Simulation summary

With r2SCAN, we obtain for Be(ClO₂)₂ (space group No. 5) a ΔH_f of -0.53 eV per atom.
Calculations on double perovskite Ba₂ScSbO₆ with PBE yield a ΔH_f of -2.65 eV per atom.
With r2SCAN, we obtain for MoNiB₂ (molybdenum nickel boride) (space group No. 62) a ΔH_f of -0.41 eV per atom.
With r2SCAN, we obtain for LiAlSe₂ (lithium aluminum selenide) (space group No. 33) a ΔH_f of -1.26 eV per atom.
Calculations on Rb₂ZnGeO₄ (space group No. 7) with r2SCAN yield a ΔH_f of -1.84 eV per atom.
With r2SCAN, we obtain for Sc₂NiAs (scandium nickel arsenide) (space group No. 38) a ΔH_f of -1.00 eV per atom.
Calculations on AgSbI₄ (space group No. 63) with r²SCAN+rVV10 yield a ΔH_f of -0.28 eV per atom.
With HSE06, we obtain for Ba₄BN₃H₂ (space group No. 164) a ΔH_f of -0.72 eV per atom.
Calculations on Cs₂In₂Sb₂O₇ (space group No. 164) with r²SCAN+rVV10 yield a ΔH_f of -1.66 eV per atom.
With r²SCAN+rVV10, we obtain for YAgSe₂ (yttrium silver selenide) (space group No. 166) a ΔH_f of -1.39 eV per atom.
With vdW-DF3-opt2, we obtain for TaSeS₂ (space group No. 11) a ΔH_f of -0.82 eV per atom.
With r2SCAN, we obtain for CsNaZrO3 (space group I4mm) a ΔH_f of -2.66 eV per atom.
Calculations on SrPtRh₂O₆ (strontium platinum rhodium oxide) (space group No. 15) with r2SCAN yield a ΔH_f of -1.34 eV per atom.
With r²SCAN+rVV10, we obtain for Ca₂SBr₂ (space group No. 166) a ΔH_f of -2.36 eV per atom.
With optB86b-vdW, we obtain for TeSe₅ (space group No. 5) a ΔH_f of -0.01 eV per atom.
Calculations on intermetallic Ca₂Pd₃Cd (space group No. 166) with r2SCAN yield a ΔH_f of -0.67 eV per atom.
With r²SCAN+rVV10, we obtain for KCdSb (space group P63/mmc) a ΔH_f of -0.49 eV per atom.
Calculations on Lu2GeS4 (space group C2/m) with r²SCAN+rVV10 yield a ΔH_f of -1.68 eV per atom.
With r2SCAN, we obtain for RbNbB₂O₆ (space group No. 8) a ΔH_f of -2.70 eV per atom.
With r2SCAN, we obtain for Ba3Ir4Ge4 (space group I-43m) a ΔH_f of -0.61 eV per atom.
With r²SCAN+rVV10, we obtain for intermetallic CaCuGa (space group No. 62) a ΔH_f of -0.38 eV per atom.
Calculations on TiF₂ (titanium fluoride) (space group No. 164) (without spin polarization) with r²SCAN+rVV10 yield a ΔH_f of -2.98 eV per atom.
Calculations on CoIrP (cobalt iridium phosphide) (space group No. 216) with r2SCAN yield a ΔH_f of -0.47 eV per atom.
With r2SCAN, we obtain for intermetallic TiRuRhIn (space group No. 123) a ΔH_f of -0.66 eV per atom.
Calculations on Ba₅O₄(O₂) (space group No. 107) with r2SCAN yield a ΔH_f of -2.56 eV per atom.
Calculations on Sr2Cd3P (space group P-3m1) with r2SCAN yield a ΔH_f of -0.58 eV per atom.
Calculations on CuC6N4H8 (space group Fdd2) with r2SCAN yield a ΔH_f of -0.01 eV per atom.
With r2SCAN, we obtain for half-Heusler ZrCoSb a ΔH_f of -0.77 eV per atom.
Calculations on Ba₃Ag₂Ge₂Te (space group No. 166) with r2SCAN yield a ΔH_f of -0.84 eV per atom.
In the lab, KNbO3 (orthorhombic perovskite, Amm2) shows a formation enthalpy of -1336 kJ/mol (powder, 298 K, oxide melt solution calorimetry with thermochemical cycle). Calculations on KNbO3 (space group Pnma) with r2SCAN yield a ΔH_f of -2.77 eV per atom.
Calculations on intermetallic ScZrTcZn (space group No. 216) with r2SCAN yield a ΔH_f of -0.35 eV per atom.
With r2SCAN, we obtain for LiSbS2 (space group Cc) a ΔH_f of -0.75 eV per atom.